Simulation summary

* hexagonal-diamond Ge, +3.6% biaxial strain parallel to (0001): rev-vdW-DF2 atomic volume 25.4 A^3/atom [observed: unstrained Ge (Fd-3m): volume = 22.64 Å³/atom (298 K, diffraction)]
* LiZnAuSn [F-43m]: DFT (LDA) mean density of states in a window of roughly ±0.2 eV centred on E$_{F}$ 0.252 states/eV per atom, average electron speed at the Fermi level 10.34 10⁵ m/s
* HfSnS$_{2}$Te$_{2}$, freestanding sheet, uniaxial strain ε$_{yy}$ = -1.5%, y in-plane and ⊥ shortest lattice vector: RPBE (remark: doubtful) work function 5.20 eV
* Ba$_{3}$Sr$_{2}$V$_{4}$O$_{15}$ [P-3m1]: PBE+U total magnetic moment per atom 0.00 μB per atom
* WMoTe$_{4}$ [P-3m1], ε$_{biax}$ = +1.6% in the (0001) plane, all other strains zero: rev-vdW-DF2 (remark: doubtful) strain energy 6.027 meV/atom
* AlPN2, sheet, -0.8% biaxial strain in its plane: DFT-PBE strain energy 2.656 meV/atom, average in-plane stress (tensile positive) -2.495 N/m
* Sc$_{2}$GaAlO$_{6}$ [P-6m2]: DFT (r2SCAN) theoretical band gap 3.83 eV
* rock-salt SrS [Fm-3m], +3.6% biaxial strain parallel to (110): PBE+D3 atomic volume 29.1 A^3/atom [observed: unstrained SrS (Fm-3m): volume = 27.14 Å³/atom (diffraction)]
* GaP [F-43m], on the lattice of GaAs: GW (G0W0 from PBE) theoretical minimum direct band gap 1.527 eV [observed: unstrained GaP (F-43m): smallest direct gap = 2.74 eV]
* WMoO6 [Cmmm]: DFT (r2SCAN) (remark: doubtful) harmonic average of the effective mass of holes over crystal directions 1.905 m_e
* InCo3Ga2O9 [Cmcm]: PBE+U lattice parameter a 9.637 Å, lattice constant b 5.605 Å, c-axis lattice parameter 12.16 Å
* TiMnCuAs [I4$_{1}$/amd]: DFT-PBE atomic volume 14.3 A^3/atom